formula & symmetry & system & theory & remark & result & observed \\
\hline
orthorhombic SrBaMn$_2$O$_5$ & Pmmm, #47 & - & MACE-MPA-0 (machine-learned potential) & - & volume per atom 14.0 Å³/atom & - \\
tetragonal CaSrTi$_2$O$_6$ & P4/mmm, #123 & - & r2SCAN & doubtful & hole effective mass m$_h$* harmonically averaged over directions 1.155 m0 & - \\
Sc2V2PtCu & P4/mmm & at 8 GPa & optB88-vdW & - & calculated band gap 0.00 eV & - \\
tetragonal Pb$_4$C$_3$Ge & P$\bar{4}$m2, #115 & +3% isotropic strain within the (001) plane & r2SCAN & - & density of electronic states g(E) within roughly 0.2 eV on either side of the Fermi level 0.211 states/eV per atom & - \\
hcp gold & P6$_3$/mmc, #194 & initially HCP & EAM (force field) & - & E − E$_{fcc}$ 1.05 meV/atom & - \\
monoclinic Rb$_2$V$_2$O$_5$F$_2$ & C2/c, #15 & - & PBE+U & - & volume per atom 20.1 Å³/atom & - \\
spinel MnIn$_2$O$_4$ & - & +1.5% isotropic strain within the (001) plane & PBE & - & crystallographic density D$_x$ 6.023 g/cc; average distance from each atom to its closest neighbor 2.134 Å; minimum first-shell coordination distance d$_{min}$ of In 2.202 Å; longest In bond length in the first coordination shell 2.232 Å; strain perpendicular to the (001) plane -1.723 % & - \\
Y3TiO6 & P-62m & +0.75% biaxial strain in the (0001) plane & r2SCAN & - & magnetic moment 0.08 μB/atom & - \\
matlockite (PbFCl) & P4/nmm, #129 & 2 GPa & r2SCAN & - & relative volume variation -3.213 % & - \\
orthorhombic BaSrTa$_2$O$_6$ & Amm2, #38 & at the lattice parameters of BaSrRu$_2$O$_6$ & PBE & doubtful & density of states at the Fermi level 0.302 states/eV per atom & - \\
trigonal NbSi$_5$C$_6$ & P3m1, #156 & +1.6% isotropic strain within the (0001) plane & r2SCAN & - & volume per atom 11.3 Å³/atom & - \\
orthorhombic Sn$_3$SiS$_8$ & Immm, #71 & - & PBE & - & volume per atom 22.8 Å³/atom & - \\
trigonal MgZnO$_2$ & P3m1, #156 & -1.5% isotropic strain within the (0001) plane & GW (G0W0@PBEsol) & - & calculated direct band gap 3.618 eV & MgZnO2 (alloy, P63mc): band gap 4.5 eV (film) \\
rhombohedral zinc germanium dinitride & R3m, #160 & -0.8% isotropic strain within the (0001) plane & PW91 & - & strain energy 1.650 meV/atom; average in-plane stress (tensile positive) -2.758 GPa & - \\
MgTiO3 & I4/mcm & on the lattice of MgHfO3 & PBEsol & - & average distance from each atom to its closest neighbor 2.095 Å; mean distance d$_{avg}$ of the 6 nearest atoms from the Ti site 2.022 Å & - \\
monoclinic In$_3$Ga$_2$As$_2$Sb$_3$ & Cm, #8 & +1.5% strain along [100], no Poisson relaxation & PBEsol & - & strain energy 1.862 meV/atom; tension-positive uniaxial stress 1.391 GPa & - \\
tetragonal InAlP$_2$ & P$\bar{4}$m2, #115 & - & GW (G0W0@PBE) & - & calculated band gap 2.26 eV & In0.5Al0.5P (zincblende random alloy, F-43m): smallest direct gap 2.6 eV (film, low-temperature optical absorption) \\
cubic tantalum disilicide & Fm$\bar{3}$m, #225 & - & PBEsol & - & volume per atom 18.0 Å³/atom & TaSi2 (P6422): volume 14.47 Å³/atom (diffraction) \\
orthorhombic NaLiCo$_2$O$_3$ & P2$_1$2$_1$2$_1$, #19 & - & PBE+U & - & calculated band gap on the k-point mesh, which may exceed the true gap (0 if below 0.1 eV) 1.41 eV & - \\
trigonal InAl$_3$P$_4$ & P3m1, #156 & +3% isotropic strain within the (11$\bar{2}$0) plane & PBE & - & average electron effective mass 0.41 m0 & - \\
tetragonal Nb$_2$S$_5$ & I4/mmm, #139 & - & SevenNet-l3i5 (machine-learned potential) & - & elastic stiffness c44 7.92 GPa & - \\
cubic Al$_3$Ni & Pm$\bar{3}$m, #221 & - & EAM (force field) & - & volume per atom 15.4 Å³/atom & - \\
monoclinic Zn$_2$GaAl$_3$O$_8$ & Cm, #8 & - & PBE+D4 & doubtful & hole effective mass m$_h$* harmonically averaged over directions 1.492 m0 & - \\
monoclinic InGa$_2$AlP$_4$ & Cm, #8 & -1% isotropic strain within the (010) plane & PBE & - & calculated band gap 1.42 eV & - \\